Y4FeRuNi2 [I4/mmm], -0.75% biaxial strain in the (110) plane; PET-OMat-S (machine-learned potential); lowest Γ-point phonon frequency excluding acoustic modes (imaginary reported as negative) 80.93 cm-1
fergusonite LaNbO4 [C2/c]; DFT (PBEsol); cell volume per atom 13.6 Å^3/atom; vs experimental value: volume = 13.95 Å³/atom (diffraction)
Ca2PdO4 [Cmmm]; SevenNet-l3i5 (machine-learned potential); cell volume per atom 14.8 Å^3/atom
BaSrZnAg [F-43m]; DFT (PBEsol); density of states N(E) averaged over approximately EF ± 0.2 eV 0.828 states/eV per atom; Fermi-surface average of vF 4.385 10⁵ m/s; VRH shear modulus G 15.59 GPa; Hill Young's modulus EH 39.50 GPa; c11 44.68 GPa; c12 20.03 GPa
Ir2SnPb3 [Pn-3m]; DFT-LDA; cell volume per atom 22.6 Å^3/atom
Ta2VMo3 [P4/mmm]; r2SCAN meta-GGA; cell volume per atom 15.9 Å^3/atom
SiC [I212121], -1% biaxial strain in the (001) plane; vdW-DF3-opt2; cell volume per atom 10.9 Å^3/atom; vs experimental value: unstrained SiC (27-layer polytype, R3m): volume = 10.34 Å³/atom (diffraction)
V2Nb3N5 [P-6m2], on the lattice of Ta2Nb3N5; DFT (PBEsol); nearest-neighbor distance averaged over all atoms 2.207 angstrom; average distance from the V site to its 6 nearest neighbors 2.161 angstrom